{"formula": "Mn3Pd2Ni2", "sg": "R3m", "xc": "MACE-MPA-0 (machine-learned potential)", "remark": "not the ground state", "bulk modulus [GPa]": 143}
{"formula": "LiNi3Cu3Ge", "sg": "Amm2", "xc": "MACE-MPA-0 (machine-learned potential)", "remark": "without LO-TO splitting", "highest zone-center phonon frequency [cm-1]": 417}
{"formula": "triclinic Li₃ScAs₂Mo₂O₁₄", "sg": "P-1", "xc": "r2SCAN0", "computed band gap [eV]": 5.45}
{"formula": "tetragonal ordered BaTi₀.₅Zr₀.₅O₃", "sg": "P4/mmm", "case": "-2% uniaxial strain parallel to [100]", "xc": "r²SCAN", "remark": "doubtful", "hole mass (harmonic mean over directions) [m_e]": 1.360}
{"formula": "orthorhombic VMoO₅ (vanadyl molybdate)", "sg": "Amm2", "case": "at the lattice parameters of NbMoO₅", "xc": "GGA-PBEsol", "mean distance to the nearest neighbour [Å]": 1.904, "mean distance from the V site to its 5 nearest neighbours [Å]": 1.942}
{"formula": "defect chalcopyrite zinc gallium selenide", "sg": "I-4", "case": "(001) biaxial strain, ε∥ = +2%, ε⊥ = 0", "xc": "GGA-PBEsol", "computed band gap [eV]": 1.38, "measured": "unstrained ZnGa2Se4 (defect chalcopyrite, I-4): band gap 2.2 eV (298 K, approximate)"}
{"formula": "orthorhombic Ga₃P₂N", "sg": "Cmc2₁", "xc": "HSE06@PBE", "computed smallest direct gap [eV]": 2.660}
{"formula": "HfZr3O8", "sg": "P-4m2", "xc": "r2SCAN+rVV10", "computed smallest direct gap [eV]": 4.681}
{"formula": "Bi2InSbTe6", "case": "sheet", "xc": "HSE06@PBE", "remark": "doubtful", "electron affinity [eV]": 4.40}
{"formula": "trigonal ordered CdS₀.₅Se₀.₃₇₅Te₀.₁₂₅", "sg": "P3m1", "xc": "GGA-PBEsol", "computed band gap [eV]": 0.00}
{"formula": "trigonal AgCuIn", "sg": "P3m1", "xc": "GGA-PBE", "volume [Å³/atom]": 17.7}
{"formula": "trigonal Pb₂Si₄CGe₅", "sg": "P3m1", "case": "at the lattice parameters of Sn₂Si₄CGe₅", "xc": "GGA-PBEsol", "computed band gap [eV]": 0.00}
{"formula": "AlBN2", "sg": "Cmm2", "xc": "r2SCAN+rVV10", "computed smallest direct gap [eV]": 2.854}
{"formula": "orthorhombic HfV₃Si₄", "sg": "Pmm2", "case": "-2% biaxial strain parallel to (100)", "xc": "GGA-PBE", "lattice constant a [Å]": 3.259, "lattice constant b [Å]": 7.713, "lattice constant c [Å]": 4.552, "density [g/cm³]": 6.438, "mean distance to the nearest neighbour [Å]": 2.539, "shortest distance from V to its first shell of neighbours [Å]": 2.489}
{"formula": "L10 NiFe", "sg": "P4/mmm", "case": "+1.5% biaxial strain in the (001) plane, other dimensions held", "xc": "GGA-PBEsol", "net magnetic moment [μB/atom]": 1.64, "measured": "unstrained Fe0.5Ni0.5 (alloy, Fm-3m): saturation moment per atom 1.65 μB (magnetisation)"}
{"formula": "rhombohedral Al₂SbCl", "sg": "R-3m", "xc": "GGA-PBEsol", "computed band gap [eV]": 0.00}
{"formula": "monoclinic ordered ThNBr₀.₅Cl₀.₅", "sg": "P2₁/m", "case": "-1.5% biaxial strain parallel to (001)", "xc": "PBE0", "computed band gap [eV]": 4.30}
{"formula": "monoclinic PdNi₃GeSi₃", "sg": "Pm", "case": "-2.25% biaxial strain parallel to (100)", "xc": "MS2", "density of states within about 0.2 eV of the Fermi level [states/eV per atom]": 0.263}
{"formula": "high quartz (silica)", "case": "+1.5% biaxial strain parallel to (0001)", "xc": "GGA-PBEsol", "mean electron effective mass [m_e]": 0.52, "measured": "SiO2 (amorphous): electron mass 0.5 m_e (film, tunnelling effective mass, thermally grown thin oxide, Fowler-Nordheim tunnelling)"}
{"formula": "tetragonal Cs₂NaBiI₆", "sg": "P4/mmm", "case": "67% unlike-species pairs, P4/mmm ordering", "xc": "r²SCAN", "volume [Å³/atom]": 47.7}
{"formula": "trigonal ordered MoS₁.₇₅Se₀.₂₅", "sg": "P3m1", "case": "(0001) biaxial strain, ε∥ = -1.5%, ε⊥ = 0", "xc": "LDA", "hole mass (harmonic mean over directions) [m_e]": 1.002}
{"formula": "monoclinic NbMoN₂", "sg": "Cm", "xc": "GGA-PBEsol", "formation energy [eV/atom]": -0.94}
{"formula": "NbSe₂ (niobium diselenide)", "case": "nanosheet", "xc": "revPBE", "density of states within about 0.2 eV of the Fermi level [states/eV per atom]": 0.923}
{"formula": "tetragonal CdSnO₂", "sg": "P4mm", "xc": "LDA", "formation energy [eV/atom]": -1.18}